Q: What does PBE0@PBE give for ordered Mg0.5Zn0.5O [P3m1] (+1.5% [0001] uniaxial strain)?
A: The calculated smallest direct gap is 4.095 eV.
In the lab, Mg0.5Zn0.5O (alloy, P63mc) shows a band gap of 4.5 eV (film).

Task: estimate the HSE06@PBE result for GaIn3O6 [Pm] (+3% uniaxial strain along [100], other dimensions held).
Answer: calculated smallest direct gap 2.389 eV